First-principles data

We ran B3PW91 on CdAlAsSe in R3m (biaxially strained by -1% in the (0001) plane) and found that its calculated minimum direct band gap is 2.273 eV.
We ran hybrid DFT (HSE06) on TiGe2O6 in P-31m and found that its calculated minimum direct band gap is 4.138 eV.
When ZnYScSSe₃ in P1 (same cell size and shape as ZnScInSSe₃) is calculated with r²SCANh, the calculated minimum direct band gap is 3.152 eV.
We ran DD-RSH-CAM on ordered Cd₀.₈Mg₀.₂Se in I4̄m2 and found that its calculated minimum direct band gap is 2.273 eV.
When InAlAsSb in Pmm2 is calculated with hybrid DFT (HSE06), the calculated minimum direct band gap is 0.809 eV.
We ran DFT-PBEsol on Cd₃PBrI₂ in Pm (under uniaxial strain of +1.5% in the [010] direction, other dimensions fixed) and found that its calculated minimum direct band gap is 1.305 eV.
When SrGa₂Se₂Te₂ in Cccm (same cell size and shape as BaGa₂Se₂Te₂) is calculated with hybrid DFT (HSE06), the calculated minimum direct band gap is 1.961 eV.
We ran DFT (LDA) on AlSiSe in R3̄m and found that its calculated minimum direct band gap is 1.421 eV.
When LiMgAuSe2 in Pccm is calculated with optB86b-vdW, the calculated minimum direct band gap is 2.485 eV.
When Li3TaS4 in P-43m is calculated with hybrid DFT (HSE06), the calculated minimum direct band gap is 4.542 eV.
We ran M06-SX on BeCdO₂ in P4̄m2 and found that its calculated minimum direct band gap is 2.752 eV and its relative energy E_rel (reference: Pmn21 structure) is 118.7 meV/atom.
We ran hybrid DFT (HSE06) on RbCl2F in P4/mmm and found that its calculated minimum direct band gap is 4.223 eV.
When ordered Sn₀.₂₅Si₀.₇₅O₂ in C2/m is calculated with HLE17, the calculated minimum direct band gap is 3.784 eV.
We ran HSE06+D3(BJ) on AsPTe3 in Cm and found that its calculated minimum direct band gap is 0.638 eV.
When CaBe₂PAs in I4mm (same cell size and shape as SrBe₂PAs) is calculated with LDA (VWN), the calculated minimum direct band gap is 0.707 eV.
Measurements on GaAl2N3 (alloy, P63mc) find a band gap of 4.87 eV (film, optical transmittance and reflectance). We ran hybrid DFT (HSE06) on GaAl₂N₃ in I4̄m2 (+2.4% [100] uniaxial strain) and found that its calculated minimum direct band gap is 4.431 eV.
We ran hybrid DFT (HSE06) on InAl5Sb6 in P3m1 and found that its calculated minimum direct band gap is 1.196 eV.
We ran hybrid DFT (HSE06) on Rb6OPo2 in P-3m1 and found that its calculated minimum direct band gap is 1.976 eV.
When Sc₃In₂AlN₆ in P3̄m1 is calculated with DFT-PBEsol, the calculated minimum direct band gap is 2.201 eV.
When AgLi₂LaP₂ in P3̄m1 is calculated with GW (G0W0 from PBE), the calculated minimum direct band gap is 0.570 eV.
We ran SCAN on MgAs₂ in I4₁22 and found that its calculated minimum direct band gap is 1.147 eV.
We ran HSE06+D3 on ordered AuGaSe₁.₅S₀.₅ in Pm and found that its calculated minimum direct band gap is 2.116 eV.
When Zr₃S₅Se in Cm is calculated with HSE06+D3(BJ), the calculated minimum direct band gap is 1.343 eV.
When ordered RbLiS₀.₅Se₀.₅ in P4mm (same cell size and shape as K₂Li₂SSe) is calculated with hybrid DFT (HSE06), the calculated minimum direct band gap is 4.040 eV.
We ran DD-RSH-CAM on B₃PAsSb in Cm (under uniaxial strain of +1.6% in the [100] direction, other dimensions fixed) and found that its calculated minimum direct band gap is 1.547 eV.
We ran HSEsol on NaSrHgBi in F4̄3m and found that its calculated minimum direct band gap is 0.546 eV.
When InGa2P3 in I-4m2 (+2.4% biaxial strain in the (001) plane, other dimensions held) is calculated with DD-RSH-CAM, the calculated minimum direct band gap is 1.625 eV.
We ran HISS+SOC on HgP2 in P63/mmc (remark: doubtful: it relaxed to a cell whose proportions differ from the given one's by over 8%) and found that its calculated minimum direct band gap is 0.761 eV.
When GaAl2As3 in P31m (on the lattice of GaAl2P3) is calculated with hybrid DFT (HSE06), the calculated minimum direct band gap is 2.411 eV.
We ran BEEF-vdW on Mg4Te3Se in Amm2 and found that its calculated minimum direct band gap is 1.984 eV.
When Cd3Be2S4Te in R3m is calculated with hybrid DFT (HSE06), the calculated minimum direct band gap is 1.909 eV and the directionally averaged hole effective mass (harmonic mean) is 0.393 m₀.
We ran MN15-L on Cs₂SrOsO₆ in Fm3̄m (same cell size and shape as Rb₂SrOsO₆) and found that its calculated minimum direct band gap is 1.434 eV.